{"formula": "Ga3AlP3As", "sg": "R3m", "xc": "PBEsol", "mean atomic volume [Å³/atom]": 20.8}
{"formula": "hexagonal VY2P2O2", "sg": "P-6m2", "case": "at 2.5 GPa", "xc": "r2SCAN", "mean atomic volume [Å³/atom]": 17.1}
{"formula": "MnNi6Al", "sg": "P4/mmm", "xc": "PBE", "mean atomic volume [Å³/atom]": 11.3}
{"formula": "Cs2PtI6", "sg": "Fm-3m", "case": "+1.2% biaxial strain in the (001) plane", "xc": "r2SCAN", "mean atomic volume [Å³/atom]": 43.5, "measured": "unstrained Cs2PtI6 (Fm-3m): volume = 38.59 Å³/atom (diffraction)"}